Simulation summary

triclinic ORb$_2$Sb$_2$Se$_3$ (space group P1) by GGA-PBEsol => shear modulus (Hill average) 5.64 GPa, Young's modulus (Hill average) 14.60 GPa, Poisson's ratio (Hill average) 0.295, longitudinal speed of sound in a polycrystal 2.142 km/s, transverse speed of sound in a polycrystal 1.155 km/s
rhombohedral Cd$_2$HgS$_2$Se (space group R3m) by Stillinger-Weber (force field) => shear modulus (Hill average) 32.13 GPa, Young's modulus (Hill average) 81.51 GPa, elastic constant C11 103.4 GPa, elastic constant C12 36.80 GPa, elastic constant C13 34.40 GPa, elastic constant C33 109.6 GPa
trigonal CsF$_6$ScZn (space group P312) by optB88-vdW => shear modulus (Hill average) 14.56 GPa, Young's modulus (Hill average) 39.44 GPa, elastic constant C11 80.45 GPa, elastic constant C12 50.72 GPa, elastic constant C13 32.80 GPa
AuCuNiSn (space group Ama2) by PET-OMat-S (machine-learned potential) => shear modulus (Hill average) 21.66 GPa, Young's modulus (Hill average) 61.33 GPa, Poisson's ratio (Hill average) 0.416, longitudinal speed of sound in a polycrystal 3.574 km/s, transverse speed of sound in a polycrystal 1.356 km/s, elastic Debye temperature 183.9 K
full-Heusler TiFe2Ge (space group Fm-3m) by r²SCAN => shear modulus (Hill average) 148.5 GPa, Young's modulus (Hill average) 367.8 GPa, elastic constant C11 429.4 GPa, elastic constant C12 137.3 GPa, elastic constant C44 150.1 GPa
tetragonal CuFe$_4$Hf$_5$ (space group P4/mmm) by PET-OMat-S (machine-learned potential) => shear modulus (Hill average) 68.36 GPa, Young's modulus (Hill average) 178.3 GPa, elastic constant C11 272.6 GPa, elastic constant C12 89.67 GPa, elastic constant C13 99.19 GPa, elastic constant C33 245.4 GPa
monoclinic BaBr$_2$O$_6$ (space group C2/c) by GGA-PBEsol => shear modulus (Hill average) 14.23 GPa, Young's modulus (Hill average) 34.93 GPa, Poisson's ratio (Hill average) 0.227, longitudinal speed of sound in a polycrystal 3.149 km/s, transverse speed of sound in a polycrystal 1.871 km/s
orthorhombic CdHgSe$_3$Zn (space group Imm2) by r²SCAN => shear modulus (Hill average) 17.90 GPa, Young's modulus (Hill average) 48.47 GPa, Poisson's ratio (Hill average) 0.354, longitudinal speed of sound in a polycrystal 3.535 km/s, transverse speed of sound in a polycrystal 1.681 km/s
wurtzite cadmium sulfide by r²SCAN => shear modulus (Hill average) 16.79 GPa, Young's modulus (Hill average) 46.15 GPa, elastic constant C11 84.61 GPa, elastic constant C12 52.59 GPa, elastic constant C13 45.36 GPa [observed: shear modulus = 15 GPa (hexagonal, polycrystal, 293 K), Young's modulus = 45 GPa, C11 = 84.31 GPa (wurtzite, single crystal, 300 K, adiabatic), C12 = 52.08 GPa (B4 (α-ZnS type), 300 K), C13 = 51 GPa]
orthorhombic CrRh$_5$V$_2$ (space group Imm2) by PET-OMat-S (machine-learned potential) => shear modulus (Hill average) 100.3 GPa, Young's modulus (Hill average) 259.4 GPa, highest zone-centre vibration of the computed cell 268.7 cm⁻¹, energy relative to the Amm2 order with 100% unlike pairs 16.85 meV/atom, Poisson's ratio (Hill average) 0.293, longitudinal speed of sound in a polycrystal 5.791 km/s
rhombohedral Hf$_2$N$_7$Ti$_3$V$_2$ (space group R3m) by PET-OMat-S (machine-learned potential) => shear modulus (Hill average) 143.3 GPa, Young's modulus (Hill average) 362.1 GPa, elastic constant C11 431.5 GPa, elastic constant C12 152.2 GPa, elastic constant C13 180.1 GPa, elastic constant C33 413.3 GPa
IrGa (space group Pnma) by PET-OMAD-S (machine-learned potential) => shear modulus (Hill average) 63.05 GPa, Young's modulus (Hill average) 170.8 GPa, Poisson's ratio (Hill average) 0.354, longitudinal speed of sound in a polycrystal 4.352 km/s, transverse speed of sound in a polycrystal 2.069 km/s, elastic Debye temperature 282.4 K
tetragonal CaPtRuSi$_2$ (space group I-4m2) by SevenNet-l3i5 (machine-learned potential) => shear modulus (Hill average) 45.52 GPa, Young's modulus (Hill average) 121.8 GPa, elastic constant C11 193.1 GPa, elastic constant C12 91.21 GPa, elastic constant C13 94.48 GPa, elastic constant C33 180.9 GPa
rhombohedral BrI$_6$Na (space group R-3m) by PET-OMat-S (machine-learned potential) => shear modulus (Hill average) 4.44 GPa, Young's modulus (Hill average) 11.82 GPa, elastic constant C11 16.32 GPa, elastic constant C12 7.22 GPa, elastic constant C13 10.82 GPa, elastic constant C33 14.91 GPa
Mg6AgGa2 (space group P-62m) by SevenNet-l3i5 (machine-learned potential) => shear modulus (Hill average) 12.34 GPa, Young's modulus (Hill average) 33.96 GPa, elastic constant C11 69.90 GPa, elastic constant C12 39.51 GPa, elastic constant C13 39.89 GPa, elastic constant C33 45.85 GPa
tetragonal Ag$_4$Al$_3$Ca$_2$Mg (space group P-4m2), in the unit cell of Ca$_2$MgAg$_4$Ga$_3$ by PET-MAD-S 1.6 (machine-learned potential) => shear modulus (Hill average) 15.38 GPa, Young's modulus (Hill average) 42.69 GPa, elastic constant C11 64.77 GPa, elastic constant C12 59.98 GPa, elastic constant C13 60.14 GPa, elastic constant C33 87.93 GPa